Calculated properties

Calculations on the scandium copper aluminum oxide ScCu$_{2}$AlO$_{4}$ [C2/m] with DFT-LDA yield a formation energy of -2.44 eV per atom.
With DFT-LDA, we obtain for V$_{2}$SbTe [P-6m2] (remark: not the ground state; doubtful: it includes the strain energy of another functional's geometry) a formation energy of -0.02 eV per atom.
With SevenNet-0+D3(BJ) (machine-learned potential), we obtain for ordered Hf$_{0.5}$Zr$_{0.5}$Se$_{2}$ [Pmmn] a formation energy of -1.20 eV per atom.
With r2SCAN meta-GGA, we obtain for the yttrium scandium indium nitride YSc$_{2}$InN$_{4}$ [C2/m] (remark: doubtful: it includes the strain energy of another functional's geometry) a formation energy of -1.55 eV per atom.
Calculations on the tin sulfide SnS$_{2}$ [Fd-3m] with DFT (PBEsol) yield a formation energy of -0.45 eV per atom. In the lab, SnS2 (hexagonal, P-3m1) shows a formation enthalpy of -153.6 kJ/mol (298.15 K).
Calculations on BaCaPI [Pmm2] with r2SCAN meta-GGA yield a formation energy of -1.37 eV per atom.
With optB88-vdW, we obtain for Co4PtNi2Al [R-3m] (remark: doubtful: it includes the strain energy of another functional's geometry) a formation energy of -0.03 eV per atom.
Calculations on Ga$_{3}$Al$_{2}$SbAs$_{4}$ [R3m] with MACE-MPA-0 (machine-learned potential) yield a formation energy of -0.35 eV per atom.
With MACE-MPA-0 (machine-learned potential), we obtain for the calcium osmium sulfide CaOsS$_{3}$ [I4/mcm] a formation energy of -0.71 eV per atom.
With r2SCAN meta-GGA, we obtain for ordered W$_{0.5}$Mo$_{0.5}$S$_{3}$ [P4/mmm] a formation energy of -0.06 eV per atom.
With SevenNet-l3i5 (machine-learned potential), we obtain for the Cu-Ni-Bi compound Cu$_{2}$NiBi [Fm-3m] a formation energy of 0.30 eV per atom.
Calculations on the copper indium fluoride CuInF$_{4}$ [R-3m] with vdW-DF-cx yield a formation energy of -1.98 eV per atom.
With DFT (PBE), we obtain for PbTi2HfO6 [P4/mmm] a formation energy of -2.36 eV per atom.
With WC, we obtain for CrW$_{3}$CN$_{3}$ [P3m1] (remark: doubtful: it includes the strain energy of another functional's geometry) a formation energy of -0.33 eV per atom.
With SevenNet-0 (machine-learned potential), we obtain for Nb3W3C2N4 [Cm] a formation energy of -0.41 eV per atom.
With r2SCAN meta-GGA, we obtain for ilmenite-type LiNbO3 [R-3] (remark: doubtful: it includes the strain energy of another functional's geometry) a formation energy of -2.68 eV per atom. When LiNbO3 (rhombohedral, R3c) is measured, the formation enthalpy is -1342 kJ/mol (powder, 298 K, oxide melt solution calorimetry with thermochemical cycle).
Calculations on PtPdGeSi [Pm] with SevenNet-l3i5 (machine-learned potential) yield a formation energy of -0.56 eV per atom.
Calculations on the Cd-In compound CdIn [Cmmm] with LAK (remark: doubtful: it includes the strain energy of another functional's geometry) yield a formation energy of 0.04 eV per atom.
With DFT-LDA, we obtain for the barium calcium hafnium oxide BaCaHf$_{2}$O$_{6}$ [P4/mmm] (remark: doubtful: it includes the strain energy of another functional's geometry) a formation energy of -3.71 eV per atom.
Calculations on the niobium chromium carbide NbCrC [P4/nmm] with r2SCAN meta-GGA yield a formation energy of -0.36 eV per atom.
With DFT (PBEsol), we obtain for a 2D slab of ordered SnSe$_{0.5}$Te$_{1.5}$ a formation energy of -0.07 eV per atom.
With RPBE, we obtain for LuScO3 [P2/m] (remark: doubtful: it includes the strain energy of another functional's geometry) a formation energy of -3.20 eV per atom.
With DFT (PBE), we obtain for the sodium lanthanum hafnium sulfide NaLaHf$_{2}$S$_{6}$ [Amm2] a formation energy of -1.54 eV per atom.
Calculations on AgLiTaNbO$_{6}$ [R3] with vdW-DF-cx (remark: doubtful: it includes the strain energy of another functional's geometry) yield a formation energy of -2.45 eV per atom.
Calculations on WMoGe2Si2 [P4mm] with r2SCAN meta-GGA yield a formation energy of -0.16 eV per atom.
Calculations on SrFe2TiO6 [P4/mmm] with DFT (PBEsol) (remark: doubtful) yield a formation energy of -1.77 eV per atom.
With PET-OMat-S (machine-learned potential), we obtain for the Fe-Pt-Ni compound FePtNi$_{6}$ [Pmm2] a formation energy of -0.05 eV per atom.
Calculations on the tantalum phosphide Ta$_{5}$P$_{6}$ [P6$_{3}$/mcm] with DFT (PBEsol) yield a formation energy of -0.61 eV per atom.
Calculations on L12 Ni$_{3}$Ge with DFT-LDA yield a formation energy of -0.36 eV per atom. Measurements on Ni3Ge (Pm-3m) find a formation enthalpy of -117 kJ/mol, or -0.303 eV/atom.
Calculations on NbSi$_{4}$C$_{3}$Ge$_{2}$ [P3m1] with DFT-LDA (remark: doubtful: it includes the strain energy of another functional's geometry) yield a formation energy of 0.09 eV per atom.
Calculations on the tantalum molybdenum sulfide TaMoS$_{4}$ [P-6m2] with optB88-vdW (remark: doubtful: it includes the strain energy of another functional's geometry) yield a formation energy of -1.17 eV per atom.
With AM05, we obtain for the indium gallium aluminum antimonide InGaAlSb$_{3}$ [P3m1] a formation energy of -0.10 eV per atom.